{"formula": "HfMoN2", "sg": "P-6m2", "case": "(11-20) surface, 7.4 Å film", "xc": "PET-OMAD-S (machine-learned potential)", "specific surface energy [J/m2]": 1.7}
{"formula": "trigonal ordered HgSe₀.₇₅Te₀.₂₅", "sg": "P3m1", "xc": "r²SCAN", "calculated HOMO-LUMO gap [eV]": 0.000}
{"formula": "rock-salt SnSe", "sg": "Fm-3m", "case": "(110) surface, 6.3 Å film", "xc": "GGA-PBE", "remark": "doubtful: it includes the strain energy of another functional's geometry", "specific surface energy [J/m2]": 0.4}
{"formula": "trigonal strontium zinc antimonide (SrZn₂Sb₂)", "sg": "P3̄m1", "case": "(112̄0) surface, 4.5 Å thick", "xc": "GGA-PBEsol", "calculated band gap Eg [eV]": 1.2, "experiment": "bulk SrZn2Sb2 (P-3m1): band gap 0.27 eV (polycrystal, thermal gap from the Seebeck maximum)"}